Computed values

LDA gives VPt3SSe7 (P3m1, trigonal) a total magnetic moment per atom of 0.12 μB/atom. PBEsol gives NiCuAl2 (P2/m, monoclinic) ((001)-plane biaxial strain: +1%) a density of states within about 0.2 eV of the Fermi energy of 0.367 states/eV per atom, an avg. Fermi velocity v_F of 6.642 10⁵ m/s, a ΔE vs. the undeformed cell of 2.273 meV atom⁻¹ and an average in-plane normal stress (+ tensile, − compressive) of 2.840 GPa. LDA predicts that Ca3SnI8 (P3m1) has a directionally averaged hole effective mass (harmonic mean) of 2.037 mₑ. PBEsol gives orthorhombic CsAgCl2 a V/N of 28.6 Å³ per atom. Experimentally, it has a volume of 29.84 Å³/atom (diffraction). PET-OMat-S (machine-learned potential) predicts that ZrTaNbVC4 (R3m) has a compression modulus of 264 GPa. PBE+D4 gives LiCuAsCl (Pmmn, orthorhombic) (lattice fixed to that of LiAgAsCl) a density of states within about 0.2 eV of the Fermi energy of 0.256 states/eV per atom. PET-OMat-S (machine-learned potential) gives RbMg4ScAs4 (P2/m, monoclinic) a polycrystalline shear modulus in the Voigt-Reuss-Hill approximation of 30.94 GPa and a Young's modulus E in the Hill approximation of 76.16 GPa. PBE predicts that PtInGa (F-43m) has a density of states within about 0.2 eV of the Fermi energy of 0.410 states/eV per atom and an avg. Fermi velocity v_F of 10.19 10⁵ m/s.